Compound  Symmetry  System  Theory  Volume [Å³/atom]  observed
VCr₂C₂  Cmcm  -  DFT (r2SCAN)  10  volume 9.27 Å³/atom (diffraction)
ThSe₂  P2₁/m  -  rev-vdW-DF2  25  ThSe2 (Pnma): volume 25.41 Å³/atom (diffraction)
Mg₃AuCd₃Ga₂  P-62m  -  DFT (r2SCAN)  20  -
CaAgP  P6₃/mmc  -  r2SCAN+rVV10  21  CaAgP (P-62m): volume 19.93 Å³/atom (diffraction)
As₄O₄Cl₄  I-4  -  r2SCAN+rVV10  24  -
BPH4  Amm2  -  r2SCAN+rVV10  10  -
BiInMoO₆  Pca2₁  -  DFT (r2SCAN)  13  -
CaSiB5  P4mm  -  DFT (r2SCAN)  12  -
Tl₄WO₅  I4  -  hybrid DFT (HSE06)  19  -
Si₆B₂As₄O₂₁  P3  -  DFT (r2SCAN)  14  -
LaB₃C₃  Pm-3n  -  DFT (r2SCAN)  8  -
Pb₇O(BO₃)(CO₃)₃(OH)₃  P6₃mc  -  r2SCAN+rVV10  14  volume 14.21 Å³/atom (298 K, diffraction)
LaZnPO  P4/nmm  -  DFT (r2SCAN)  18  -
orthorhombic BeSiN2  Pna21  -  DFT (r2SCAN)  8  volume 8.36 Å³/atom (diffraction)
MgPdF6  R-3  -  DFT (r2SCAN)  12  volume 12.06 Å³/atom (diffraction)
Sr₆Pb₂TeBr₁₄  Cm  -  HSE06+D3  30  -
Li₃Cu  Pm-3m  -  DFT (r2SCAN)  15  -
NaLiMg₂As₂  P-4m2  -  r2SCAN+rVV10  21  -
Ni2Ga2Ge  P-3m1  -  DFT (r2SCAN)  14  -
ZrSe₂  Fd-3m  -  DFT (r2SCAN)  27  -
Ti₂Ni₃Pd₃  P6₃/mmc  -  DFT (r2SCAN)  13  -
Zr₃Cu₄Zn  P4/mmm  NSP calculation  DFT (r2SCAN)  16  -
ErAlWO₆  P312  -  DFT (r2SCAN)  12  -
Hg₂CdS₂Br₂  I2₁2₁2₁  -  r2SCAN+rVV10  28  -
GaSeCl  P6₃mc  -  HSE06+D3  25  -
chalcopyrite MgSiP2  I-42d  -  r2SCAN+rVV10  21  volume 20.65 Å³/atom (diffraction)
Hg₁₆Pb₇Se₅  P4/mmm  -  DFT (r2SCAN)  28  -
Nd2Ti2O5S2  I4/mmm  -  DFT (r2SCAN)  16  -
Bi₃Se₄Br  C2/m  -  r2SCAN+rVV10  29  -
Hg3Al2S2Br4  P-1  -  r2SCAN+rVV10  28  -
Pt4CuAl7  P-43m  -  DFT (r2SCAN)  17  -
TlPb₃  Pm-3m  -  DFT (r2SCAN)  31  -